{"compound": "Sr2WO4", "space_group": "I4/mmm, No. 139", "system": "+3% biaxial strain in the (100) plane", "method": "r²SCAN", "cell parameter a [Å]": 3.926, "c [Å]": 13.33, "ρ [g cm⁻³]": 6.848, "⟨dNN⟩ [Å]": 2.176, "shortest W–X distance (X in the first shell) [Å]": 1.963, "longest W–neighbour distance in the first coordination sphere [Å]": 2.147}
{"compound": "Mg2SnS2Te", "space_group": "P3m1, No. 156", "method": "r²SCAN", "cell parameter a [Å]": 3.962, "c [Å]": 10.03, "ρ [g cm⁻³]": 4.374, "⟨dNN⟩ [Å]": 2.736}
{"compound": "Zr2IrNi3Si4", "space_group": "P-4m2, No. 115", "system": "+0.5% biaxial strain in the (001) plane", "method": "r²SCAN", "cell parameter a [Å]": 3.865, "c [Å]": 9.378, "ρ [g cm⁻³]": 7.860, "⟨dNN⟩ [Å]": 2.389, "shortest Zr–X distance (X in the first shell) [Å]": 2.945, "longest Zr–neighbour distance in the first coordination sphere [Å]": 3.385}
{"compound": "IrNi3Ge2Si2", "space_group": "Pm, No. 6", "system": "+2.4% uniaxial strain along [001]", "method": "r²SCAN", "cell parameter a [Å]": 5.269, "lattice constant b [Å]": 3.368, "c [Å]": 6.033, "ρ [g cm⁻³]": 8.838, "⟨dNN⟩ [Å]": 2.340, "shortest Ni–X distance (X in the first shell) [Å]": 2.278}
{"compound": "Na3GaI4", "space_group": "I4/mmm, No. 139", "method": "HSE", "cell parameter a [Å]": 6.541, "c [Å]": 13.09, "ρ [g cm⁻³]": 3.833, "⟨dNN⟩ [Å]": 3.250, "shortest Na–X distance (X in the first shell) [Å]": 3.217, "longest Na–neighbour distance in the first coordination sphere [Å]": 3.272}
{"compound": "ordered Al0.25Ga0.75SnTe", "space_group": "Pm, No. 6", "method": "r²SCAN+rVV10", "cell parameter a [Å]": 7.437, "lattice constant b [Å]": 4.295, "c [Å]": 12.36, "ρ [g cm⁻³]": 5.244, "⟨dNN⟩ [Å]": 2.652, "∠(a, c) of the conventional cell [°]": 101.6}
{"compound": "MnAu8Cu2", "space_group": "C2/m, No. 12", "method": "GGA-PBEsol", "cell parameter a [Å]": 14.17, "lattice constant b [Å]": 4.037, "c [Å]": 6.383, "ρ [g cm⁻³]": 16.80, "⟨dNN⟩ [Å]": 2.713, "∠(a, c) of the conventional cell [°]": 107.8}
{"compound": "ordered In0.6Ga0.4As", "space_group": "C2, No. 5", "method": "r²SCAN", "cell parameter a [Å]": 13.21, "lattice constant b [Å]": 5.934, "c [Å]": 9.350, "ρ [g cm⁻³]": 5.474, "⟨dNN⟩ [Å]": 2.514, "∠(a, c) of the conventional cell [°]": 134.7}
{"compound": "WMoIrCu", "space_group": "Pmm2, No. 25", "system": "+2% uniaxial strain along [010]", "method": "r²SCAN", "cell parameter a [Å]": 2.719, "lattice constant b [Å]": 4.460, "c [Å]": 4.779, "ρ [g cm⁻³]": 15.34, "⟨dNN⟩ [Å]": 2.698, "shortest Mo–X distance (X in the first shell) [Å]": 2.681}
{"compound": "rutile MoO2", "space_group": "P4_2/mnm, No. 136", "system": "-1.5% biaxial strain in the (110) plane", "observed": "unstrained MoO2 (P42/mnm): a = 4.847, c = 2.814 Å (diffraction); unstrained MoO2 (monoclinic, P21/c): density = 6.34 g/cm³", "method": "r²SCAN", "cell parameter a [Å]": 4.617, "c [Å]": 3.141, "ρ [g cm⁻³]": 6.347, "⟨dNN⟩ [Å]": 1.985, "shortest Mo–X distance (X in the first shell) [Å]": 1.964, "longest Mo–neighbour distance in the first coordination sphere [Å]": 2.036}
{"compound": "CuSi", "space_group": "Immm", "method": "r²SCAN", "cell parameter a [Å]": 2.508, "lattice constant b [Å]": 3.646, "c [Å]": 12.10, "ρ [g cm⁻³]": 5.503, "⟨dNN⟩ [Å]": 2.416, "min. NN distance for Cu [Å]": 2.427}
{"compound": "PdTl2F5", "space_group": "P4/mmm, No. 123", "method": "r²SCAN", "cell parameter a [Å]": 5.979, "c [Å]": 4.230, "ρ [g cm⁻³]": 6.700, "⟨dNN⟩ [Å]": 2.239}
{"compound": "ordered Cd0.5Zn0.5S", "space_group": "P-4m2, No. 115", "method": "GGA-PBEsol", "cell parameter a [Å]": 3.932, "c [Å]": 11.32, "ρ [g cm⁻³]": 4.590, "⟨dNN⟩ [Å]": 2.403, "shortest Cd–X distance (X in the first shell) [Å]": 2.506, "longest Cd–neighbour distance in the first coordination sphere [Å]": 2.511}
{"compound": "YCuO3", "space_group": "R-3c, No. 167", "system": "-0.8% biaxial strain in the (0001) plane", "method": "r²SCAN", "cell parameter a [Å]": 5.373, "c [Å]": 12.62, "ρ [g cm⁻³]": 6.327, "⟨dNN⟩ [Å]": 1.989, "shortest O–X distance (X in the first shell) [Å]": 1.928, "longest O–neighbour distance in the first coordination sphere [Å]": 1.928}
{"compound": "TaTiRu2", "space_group": "P4/mmm, No. 123", "method": "r²SCAN", "cell parameter a [Å]": 4.406, "c [Å]": 3.118, "ρ [g cm⁻³]": 11.82, "⟨dNN⟩ [Å]": 2.699}
{"compound": "Fe2Ru9Cu", "space_group": "P4/mmm, No. 123", "system": "-1.5% biaxial strain in the (001) plane", "method": "GGA-PBEsol", "cell parameter a [Å]": 3.649, "c [Å]": 11.31, "ρ [g cm⁻³]": 11.96, "⟨dNN⟩ [Å]": 2.566, "shortest Ru–X distance (X in the first shell) [Å]": 2.552, "longest Ru–neighbour distance in the first coordination sphere [Å]": 2.669}
{"compound": "RbSrCl3", "space_group": "P4/mbm", "method": "HSE", "cell parameter a [Å]": 7.778, "c [Å]": 5.724, "ρ [g cm⁻³]": 2.680, "⟨dNN⟩ [Å]": 2.983}
{"compound": "Ti3Co5Al4", "space_group": "Pmm2, No. 25", "system": "+1.5% biaxial strain in the (010) plane", "method": "GGA-PBEsol", "cell parameter a [Å]": 2.902, "lattice constant b [Å]": 4.025, "c [Å]": 13.27, "ρ [g cm⁻³]": 5.851, "⟨dNN⟩ [Å]": 2.494, "shortest Al–X distance (X in the first shell) [Å]": 2.463}
{"compound": "Ca3LaSe4", "space_group": "Cmmm", "method": "r²SCAN", "cell parameter a [Å]": 8.483, "lattice constant b [Å]": 11.97, "c [Å]": 4.215, "ρ [g cm⁻³]": 4.461, "⟨dNN⟩ [Å]": 2.972, "shortest La–X distance (X in the first shell) [Å]": 3.024}
{"compound": "CrMo3C2N2", "space_group": "P3m1, No. 156", "method": "r²SCAN", "cell parameter a [Å]": 2.833, "c [Å]": 11.12, "ρ [g cm⁻³]": 8.413, "⟨dNN⟩ [Å]": 2.121}
{"compound": "Zr4VC3N2", "space_group": "R-3m, No. 166", "method": "GGA-PBEsol", "cell parameter a [Å]": 3.209, "c [Å]": 38.92, "ρ [g cm⁻³]": 6.886, "⟨dNN⟩ [Å]": 2.245}
{"compound": "Rb2SiH6", "space_group": "Fm-3m, No. 225", "system": "-2% biaxial strain in the (111) plane", "observed": "unstrained Rb2SiH6 (Fm-3m): a = 8.157 Å (powder X-ray diffraction)", "method": "HSE", "cell parameter a [Å]": 8.079, "ρ [g cm⁻³]": 2.585, "⟨dNN⟩ [Å]": 1.882, "shortest Rb–X distance (X in the first shell) [Å]": 2.857, "longest Rb–neighbour distance in the first coordination sphere [Å]": 2.930, "strain perpendicular to the (111) plane [%]": 1.413}
{"compound": "CsH3Cu2S2O10", "space_group": "C2/m, No. 12", "method": "GGA-PBEsol", "cell parameter a [Å]": 8.973, "lattice constant b [Å]": 6.292, "c [Å]": 8.757, "ρ [g cm⁻³]": 3.575, "⟨dNN⟩ [Å]": 1.495, "∠(a, c) of the conventional cell [°]": 113.8}
{"compound": "Ti6Nb3FeRu2", "space_group": "Cmmm, No. 65", "system": "-1.5% uniaxial strain along [100]", "method": "r²SCAN", "cell parameter a [Å]": 4.242, "lattice constant b [Å]": 13.02, "c [Å]": 6.813, "ρ [g cm⁻³]": 7.272, "⟨dNN⟩ [Å]": 2.660, "shortest Ru–X distance (X in the first shell) [Å]": 2.602}